First-principles data

Within MACE-MPA-0 (machine-learned potential), MnFeGa [P63/mmc] is found to have a lowest optical phonon at the zone centre (negative if imaginary) of -77.81 cm⁻¹.

GeSi2O6 [C222] (under biaxial strain of -1% in the (001) plane) was studied in rigid-ion Morse (force field), where its energy relative to the unstrained cell equals 1.224 meV/atom and its mean in-plane stress, positive in tension equals -1.324 GPa.

Ca2TiSnO6 [P4/mmm] was studied in rigid-ion Morse (force field) (remark: without LO-TO splitting), where its top optical phonon equals 836 cm-1.

hcp Cu (under biaxial strain of +2.25% in the (10-10) plane) was studied in PW91, where its density of states within about 0.2 eV of the Fermi level equals 0.324 states/eV per atom and its mean Fermi velocity equals 9.893 10⁵ m/s.

Cr4GaB2C [P63/mmc] was studied in GGA-PBE, where its volume equals 10.1 Å³/atom.

Ba7CaZr8O24 [Pm-3m] was studied in rigid-ion Morse (force field), where its lowest optical phonon at the zone centre (negative if imaginary) equals -47.58 cm⁻¹.

Within GGA-PBEsol, LaRu3Si2 [P6/mmm] (-1.6% biaxial strain in the (0001) plane) is found to have a lattice constant a of 5.535 Å, a lattice constant c of 3.636 Å, a density of 8.576 g/cm³, a mean distance to the nearest neighbour of 2.550 Å, a shortest distance from Ru to its first shell of neighbours of 2.420 Å and a longest distance from Ru to its first shell of neighbours of 2.420 Å. In the lab, unstrained LaRu3Si2 (P6/mmm) shows a = 5.676, c = 3.558 Å (powder XRD at room temperature).

Within GGA-PBEsol, ordered NiGe0.375Si0.625 [Cm] is found to have a shortest distance from Si to its first shell of neighbours of 2.262 Å and a longest distance from Si to its first shell of neighbours of 2.741 Å.

Fe3CoPt3Ni5 [Pmmm] (+2.25% shear strain between [001] and [100]) was studied in r²SCAN, where its density of states within about 0.4 eV of the Fermi level equals 0.539 states/eV per atom, its spin polarisation near the Fermi level equals -45.50 % and its largest spin moment on one atom equals 3.304 μB.

In [C2/m] was studied in GGA-PBEsol, where its density of states within about 0.4 eV of the Fermi level equals 0.473 states/eV per atom and its highest zone-centre vibration of the computed cell equals 124.3 cm⁻¹.

Within GGA-PBE, a sheet of WMo3O12 (remark: doubtful) is found to have an ionization energy of 8.54 eV.

Within r²SCAN, ordered Cd0.625Hg0.375Te [Pm] (Pm ordering, 50% unlike pairs) is found to have a computed band gap of 0.46 eV.

PbBr2 [Cmce] (+2% biaxial strain in the (001) plane) was studied in PBE0@PBE, where its computed band gap equals 3.97 eV. Experimentally, unstrained PbBr2 (Pnma) has a band gap of 4.23 eV (from exciton spectrum).

Hf2TiCrN4 [P2/m] (under biaxial strain of -1.5% in the (100) plane) was studied in r2SCAN+rVV10, where its density of states within about 0.2 eV of the Fermi level equals 0.390 states/eV per atom, its spin polarisation near the Fermi level equals -3.42 % and its largest spin moment on one atom equals 2.343 μB.

CuGaSiO4 [Cc] (+3% biaxial strain in (001), no Poisson relaxation) was studied in GGA-PBE (remark: doubtful), where its hole mass (harmonic mean over directions) equals 2.853 m_e.

Within GGA-PBEsol, ordered Sn0.25Si0.75O2 [C2] (under uniaxial strain of +3% in the [010] direction) is found to have a computed smallest direct gap of 3.538 eV.

Within GGA-PBE, La2WMoN6 [Pmm2] (under uniaxial strain of -2.4% in the [010] direction) is found to have a volume of 14.0 Å³/atom.

sinoite (Si2N2O) (under biaxial strain of +1.5% in the (010) plane) was studied in HSE, where its computed band gap equals 6.17 eV.

WSe3 [P4/ncc] was studied in GFN1-xTB (tight binding) (remark: doubtful: it relaxed to a cell whose proportions differ from the given one's by over 8%), where its mean electron mass equals 0.75 m_e.

2H-WSe2 [P63/mmc] (-1.2% biaxial strain in the (0001) plane) was studied in optB88-vdW, where its energy relative to the unstrained cell equals 4.249 meV/atom and its mean in-plane stress, positive in tension equals -2.683 GPa.

NbVSi4 [P2] was studied in GGA-PBE, where its lattice constant a equals 4.686 Å, its lattice constant b equals 13.02 Å, its lattice constant c equals 4.706 Å and its β of the conventional cell equals 119.6 °.

Li7Pb2 [Cmmm] (-0.75% uniaxial strain along [100]) was studied in r²SCAN, where its longest distance from Li to its first shell of neighbours equals 3.485 Å.

Within GGA-PBE, SnF2 [P41212] (under uniaxial strain of +0.8% in the [100] direction) is found to have an energy relative to the unstrained cell of 0.024 meV/atom and a uniaxial stress, positive in tension of 0.069 GPa.

Within GGA-PBEsol, LiCuAl2 [P-3m1] (on the lattice of PdCuAl2) is found to have a density of states within about 0.2 eV of the Fermi level of 0.427 states/eV per atom and a mean Fermi velocity of 9.148 10⁵ m/s.